Calculated properties

## Ni3Ag3Sn2 [R3m]
LDA results
E_form: 0.12 eV atom⁻¹

## bcc elemental iron
PW91 results
mean atomic volume: 11.3 A^3/atom
expt.: volume = 11.78 Å³/atom (diffraction)

## MoReS2Se2 [P-6m2]
HSE06 results
total magnetic moment per atom: 0.14 μB per atom

## molybdenum(VI) sulfide (MoS₃), 2D slab, in-plane εxx = εyy = +0.5%
LDA results
EA: 5.74 eV

## arsenic(III) selenide (As₂Se₃) [No. 12]
revPBE+D3(BJ) results
mean atomic volume: 22.0 A^3/atom
expt.: volume = 23.13 Å³/atom (diffraction)

## InAlO3 [P63/mmc], at 4.5 GPa
PBEsol results
minimum optical phonon frequency ω_min at the Γ point (imaginary modes negative): 92.51 cm^-1
average high-frequency dielectric constant: 3.900
static refractive index n(0) averaged over directions: 1.975
linear birefringence (e-ray index minus o-ray index): -0.054

## elemental silicon-I
PBEsol results
mean atomic volume: 20.1 A^3/atom
expt.: volume = 20.02 Å³/atom (298 K, diffraction)

## ordered Mo₀.₅W₀.₅Te₂ [No. 12], +3.6% uniaxial strain parallel to [010]
LDA results
remark: doubtful
conduction-band effective mass: 0.55 m_e

## aluminum yttrium scandium oxide Al₂YSc₃O₉ [No. 156]
r2SCAN results
mean atomic volume: 10.7 A^3/atom

## Ti-Mo-Ru-Ir compound TiMoRu₃Ir₃ [No. 99]
BLYP results
density of states within about 0.2 eV of the Fermi energy: 0.849 states/eV per atom

## magnesium tin zinc selenide Mg₆SnZnSe₈ [No. 12], -1% (001) biaxial strain
PBE results
remark: doubtful: the gap is so narrow that the bands may be inverted
conduction-band effective mass: 0.28 m_e

## Ta-W-Mo compound TaW₄Mo₃ [No. 65], +2% uniaxial deformation along [010], cell otherwise fixed
r2SCAN results
density of states within about 0.2 eV of the Fermi energy: 0.427 states/eV per atom
energy relative to the unstrained structure: 8.806 meV/atom
uniaxial stress (tension positive): 8.761 GPa